hybrid DFT (HSE06) run on KNiF5 (Pna21) finished: theoretical bandgap = 3.5 eV
a learned potential, at 300 K with vibrations, on a structure that the potential relaxed and DFT didn't run on Cs2CaHgF6 (Fm-3m) finished: vibrationally corrected equilibrium volume at 300 K (machine learning interatomic potential) = 18.66 Å³ per atom
optB86b-vdW run on Ti2CTe2 (R-3m, #166) finished: theoretical bandgap = 0.0 eV
Boltzmann equation in the hybrid HSE06 run on Sn2FeSbO8 (Cmmm, #65), temperature: 300 finished: average fractional linewidth Γ/ω at T = 300 K from the HSE06 phonon BTE = 0.98 %, HSE06 BTE fraction of phonon thermal conductivity arising from intermode tunneling at 300 K = 1.36 %
Boltzmann equation in the hybrid HSE06 run on AlMgAsSe (Pmm2, #25), temperature: 300 finished: κl,avg (HSE06, T = 300 K) = 17.2 W/(m·K), smallest principal value of the HSE06 BTE lattice thermal conductivity tensor at 300 K = 12.42 W/(m·K), ratio of maximum to minimum directional lattice thermal conductivity at 300 K from the Boltzmann transport equation with HSE06 = 1.87, average fractional linewidth Γ/ω at T = 300 K from the HSE06 phonon BTE = 0.52 %, HSE06 BTE fraction of phonon thermal conductivity arising from intermode tunneling at 300 K = 1.24 %
Slack's formula on r2SCAN's elastic constants run on KGeB3 (R-3m, #166) finished: Slack-model lattice thermal conductivity κL at 300 K = 31.4 W/(m·K)
Boltzmann equation in PET-MAD, on a structure that the potential relaxed and DFT didn't run on CdBeSi2P4 (I-4, #82), temperature: 300 finished: mean phonon thermal conductivity κph at 300 K from the Peierls-Boltzmann equation with a learned interatomic potential = 19.55 W/(m·K), MLIP-BTE lattice thermal conductivity κL in the best-conducting direction at 300 K = 20.72 W/(m·K), phonon thermal conductivity κph in the direction where it is lowest, from the Boltzmann equation with an ML potential at 300 K = 17.23 W/(m·K), highest-to-lowest directional ratio of lattice thermal conductivity κl at 300 K obtained by solving the BTE with a machine learning potential (MLP) = 1.20, average isotopically pure lattice thermal conductivity at 300 K (BTE, machine-learning potential) = 20.40 W/(m·K), avg. phonon linewidth/frequency (300 K, BTE, ML potential) = 0.45 %
DFT (r2SCAN) run on VHgO3 (P-1, #2) finished: electronic contribution to the dielectric constant from r2SCAN = 5.42
DFT (r2SCAN) run on Nb5PS4 (P-6m2, #187) finished: crystallographic density Dx = 6.59 g/cc, ΔE vs. competing phases = 97 meV atom⁻¹, energy of cohesion = 5.81 eV/atom, N(EF) = 0.56 per eV per atom
r2SCAN0 run on Cd2SiO4 (R-3, #148) finished: magnetic moment per atom = 0.0 Bohr magnetons per atom
DFT (r2SCAN) run on VTaLa2O8 (Cm, #8) finished: crystallographic density Dx = 6.78 g/cc, ΔE vs. competing phases = 95 meV atom⁻¹, energy of cohesion = 6.91 eV/atom
DFT (r2SCAN) run on GdYCu2O4 (P-3m1) finished: largest atom-resolved magnetic moment = 6.85 μ_B, saturation magnetic polarisation Js = 0.00 T, magnetic energy difference ΔE = E_other − EFM (lowest-energy other order) = -5 meV per magnetic atom
r2SCAN+rVV10 run on ordered SnSb0.5As1.5 (12-32) (P-3m1, #164) finished: E_surf = 0.6 J/m2
DFT (r2SCAN) run on RhAl3 (Cmcm) finished: volume per atom = 15 Å³ per atom
DFT (r2SCAN) run on SiO2 (Ia-3d, #230) finished: bulk modulus K = 101 GPa [experiment: SiO2 (amorphous, fused quartz): bulk modulus = 36.5 GPa]
vdW-DF3-opt2 run on Pb2Ta2CS2 (R-3m, #166) finished: crystallographic density Dx = 10.06 g/cc, N(EF) = 0.317 per eV per atom
HSEsol run on ordered SnTe0.2S0.8 (Cmc21, #36) finished: formation energy from the elements = -0.4 eV/atom
Boltzmann equation in PET-MAD, on a structure that the potential relaxed and DFT didn't run on GeW24O50 (P3, #143), temperature: 300, grain: 50 finished: mean phonon thermal conductivity κph at 300 K from the Peierls-Boltzmann equation with a learned interatomic potential = 14.21 W/(m·K), MLIP-BTE lattice thermal conductivity κL in the best-conducting direction at 300 K = 17.54 W/(m·K), phonon thermal conductivity κph in the direction where it is lowest, from the Boltzmann equation with an ML potential at 300 K = 12.55 W/(m·K), highest-to-lowest directional ratio of lattice thermal conductivity κl at 300 K obtained by solving the BTE with a machine learning potential (MLP) = 1.40, average isotopically pure lattice thermal conductivity at 300 K (BTE, machine-learning potential) = 14.31 W/(m·K), avg. phonon linewidth/frequency (300 K, BTE, ML potential) = 0.60 %
r2SCAN with the coupling to phonons run on Nd8Th (I4/mmm) finished: r2SCAN Sommerfeld coefficient = 53.36 mJ/(mol K²)
Meep, on r2SCAN run on Ru4PrB4 (P42/n, #86), gap: HSE06 finished: mask-induced best-focus difference between two pitches = 6.3 nm, contrast of the reticle's dense line/space pattern = 95.2 %
r2SCAN+rVV10 run on CuAg4I5 (P-1, #2) finished: volume per atom = 31 Å³ per atom
r2SCANh run on AuAcO2 (R-3m, #166) finished: ε_inf = 4.15, min ω_opt(Γ) = 76 cm-1, highest phonon frequency at Γ with the non-analytical term correction = 648 cm-1
DFT (r2SCAN) run on InSbSe (Pm, #6) finished: electronic contribution to the dielectric constant from r2SCAN = 7.80
DFT (r2SCAN) run on ordered Hf2In0.5Ga0.5C (Pmma, #51) finished: volume per atom = 17 Å³ per atom
DFT (r2SCAN) run on PtVB5P6O26 (P2), (001) surface finished: E_surf = 0.7 J/m2
hybrid DFT (HSE06) run on ordered HgGa2Ge0.5Si0.5P4 (P-42m, #111) finished: 300 K lattice thermal conductivity (LTC) along a from the Peierls–Boltzmann equation using HSE06 = 14.77 W/(m·K), κL along b at 300 K (BTE, HSE06) = 14.77 W/(m·K), c-axis lattice thermal conductivity at 300 K from the Boltzmann transport equation with HSE06 = 11.41 W/(m·K), cutoff MFP giving half of the total lattice thermal conductivity at 300 K by the BTE with the HSE06 hybrid functional = 379.8 nm, isotropic average of κl at 300 K in the absence of isotopic disorder (HSE06 Boltzmann transport calculation) = 14.05 W/(m·K), fractional four-phonon scattering rate Γ4/Γ_tot of heat-carrying phonons at 300 K from the HSE06 Boltzmann transport equation (BTE) = 11.2 %
DFT (r2SCAN) run on NbRuB (Pmma), (301) surface finished: E_surf = 3.1 J/m2
DFT (r2SCAN) run on GdYH2O2 (Pmc21) finished: crystallographic density Dx = 6.05 g/cc, ΔE vs. competing phases = 5 meV atom⁻¹, energy of cohesion = 5.53 eV/atom
Boltzmann equation in r2SCAN run on PdSe2 (C2/c, #15) finished: proportion of κL due to wave-like phonon tunnelling at 300 K (Boltzmann equation, r2SCAN) = 1.00 %, max-to-min anisotropy ratio of the phonon thermal conductivity at 300 K from r²SCAN BTE calculations = 2.33, lattice thermal conductivity along the least conductive direction at 300 K (BTE, r2SCAN) = 4.92 W/(m·K), mean relative spectral width of the phonon modes at 300 K from Boltzmann transport theory at the r²SCAN level = 0.60 %, r2SCAN direction-averaged lattice thermal conductivity κL at 300 K = 8.3 W/(m·K) [experiment: PdSe2 (Pbca): thermal conductivity = 9.4 W/(m K) (nanostructure, 9.6 nm, in the basal plane, 295 K, suspended thermal bridge)]
r2SCAN+rVV10 run on rhombohedral Sb (R-3m) finished: shear modulus = 29 GPa, Young's modulus = 70 GPa [experiment: shear modulus = 19.6 GPa (291 K), Young's modulus = 77.9 GPa (as-cast)]
DFT (r2SCAN) run on rock-salt SnAs (Fm-3m) finished: volume per atom = 24 Å³ per atom
hybrid DFT (HSE06) run on Sr2AuO3 (C2/m) finished: theoretical smallest direct band-gap energy Eg,dir = 2.17 eV, theoretical energy gap including spin-orbit interaction = 1.97 eV